First-principles data

crystal  symmetry  system  method  remark  result  measured
C₇H₁₃Cl₂N  P2₁2₁2₁, orthorhombic  under an applied pressure of 2 GPa  r2SCAN+D3(BJ)  -  cell parameter a 7.656 Å; lattice parameter b 9.127 Å; length of lattice vector c 10.80 Å; volumetric mass density 1.602 g/cm^3; mean nearest-neighbor separation 1.152 Å; smallest first-neighbour distance of nitrogen 1.059 Å  C7H13Cl2N (P212121): a = 8.312, b = 9.493, c = 11.608 Å (293 K, diffraction, on the paper's own axes)
Cd5Hg2STe6  Cm  -2.4% biaxial strain in the (001) plane  HSE06  -  cell parameter a 14.80 Å; lattice parameter b 4.470 Å; length of lattice vector c 14.09 Å; volumetric mass density 6.316 g/cm^3; mean nearest-neighbor separation 2.742 Å; smallest first-neighbour distance of tellurium 2.800 Å  -
V₈CrW₃  C2/m, monoclinic  -  PBEsol  -  cell parameter a 8.633 Å; lattice parameter b 6.011 Å; length of lattice vector c 6.606 Å; volumetric mass density 10.36 g/cm^3; mean nearest-neighbor separation 2.535 Å; cell angle beta (conventional cell) 108.9 °  -
WCoNi₂  I4/mmm, tetragonal  -  r2SCAN  -  cell parameter a 3.504 Å; length of lattice vector c 7.478 Å; volumetric mass density 13.03 g/cm^3; mean nearest-neighbor separation 2.478 Å  -
Ba₂HfOS₃  Immm, orthorhombic  (001) biaxial strain, ε = +1%  HSE06  -  cell parameter a 4.156 Å; lattice parameter b 5.075 Å; length of lattice vector c 16.15 Å; volumetric mass density 5.513 g/cm^3; mean nearest-neighbor separation 2.589 Å; smallest first-neighbour distance of oxygen 2.078 Å  -
Ru₆Cd₅P  Immm, orthorhombic  under an applied pressure of 10 GPa  r2SCAN  -  cell parameter a 4.326 Å; lattice parameter b 6.500 Å; length of lattice vector c 12.89 Å; volumetric mass density 10.99 g/cm^3; mean nearest-neighbor separation 2.521 Å; smallest first-neighbour distance of cadmium 2.624 Å  -
La₂Pt₈NiPd  P6/mmm, hexagonal  -  r2SCAN  -  cell parameter a 5.393 Å; length of lattice vector c 17.30 Å; volumetric mass density 15.27 g/cm^3; mean nearest-neighbor separation 2.713 Å; smallest first-neighbour distance of palladium 2.711 Å; distance from palladium to the furthest atom in its first coordination sphere 2.711 Å  -
CrPt3  I4/mmm  no spin  PBEsol  -  cell parameter a 3.816 Å; length of lattice vector c 15.48 Å; volumetric mass density 18.78 g/cm^3; mean nearest-neighbor separation 2.681 Å  -
HgMoF₆  P6₃/mmc, hexagonal  -  rev-vdW-DF2  doubtful  cell parameter a 5.606 Å; length of lattice vector c 10.80 Å  -
Ti₂Cr₂C₃  R3m, rhombohedral  -  PBEsol  -  cell parameter a 2.973 Å; length of lattice vector c 27.33 Å; volumetric mass density 5.615 g/cm^3; mean nearest-neighbor separation 2.004 Å  -
NbTi₂SSe₅  P3m1, trigonal  (0001) biaxial strain, ε = +2%  r2SCAN+rVV10  -  cell parameter a 3.575 Å; length of lattice vector c 18.05 Å; volumetric mass density 5.115 g/cm^3; mean nearest-neighbor separation 2.554 Å; smallest first-neighbour distance of selenium 2.556 Å; distance from selenium to the furthest atom in its first coordination sphere 2.618 Å  -
Na₂LiNiH₆  Fm3̄m, cubic  under an applied pressure of 6 GPa  r2SCAN  -  cell parameter a 6.779 Å; volumetric mass density 2.509 g/cm^3; mean nearest-neighbor separation 1.749 Å; smallest first-neighbour distance of sodium 2.401 Å; distance from sodium to the furthest atom in its first coordination sphere 2.401 Å; (V − V_0)/V_0 -10.24 %  -
Fe₂Ni₃Ge  P3̄m1, trigonal  -  PBEsol  -  cell parameter a 3.971 Å; length of lattice vector c 9.855 Å; volumetric mass density 8.893 g/cm^3; mean nearest-neighbor separation 2.354 Å; smallest first-neighbour distance of iron 2.317 Å; distance from iron to the furthest atom in its first coordination sphere 2.690 Å  -
monoclinic Cu₂SiS₃  Cc, monoclinic  (001) biaxial strain, ε = +3%  HSE06  -  cell parameter a 6.541 Å; lattice parameter b 11.57 Å; length of lattice vector c 6.221 Å; volumetric mass density 3.739 g/cm^3; mean nearest-neighbor separation 2.196 Å; smallest first-neighbour distance of copper 2.305 Å  Cu2SiS3 (low-temperature form, Cc): a = 5.29, c = 10.156 Å (298 K, on the paper's own axes); unstrained Cu2SiS3 (low-temperature, Cc): density 3.63 g/cm³
Mn₄Pt₂CuAg  C222, orthorhombic  (001) biaxial strain, ε = +2%  PBEsol  -  cell parameter a 5.408 Å; lattice parameter b 7.897 Å; length of lattice vector c 5.259 Å; volumetric mass density 11.55 g/cm^3; mean nearest-neighbor separation 2.600 Å; smallest first-neighbour distance of silver 2.629 Å  -
AlB4N5  I-4  -  HSE06  -  cell parameter a 5.921 Å; length of lattice vector c 3.778 Å; volumetric mass density 3.516 g/cm^3; mean nearest-neighbor separation 1.591 Å; smallest first-neighbour distance of nitrogen 1.561 Å; distance from nitrogen to the furthest atom in its first coordination sphere 1.613 Å  -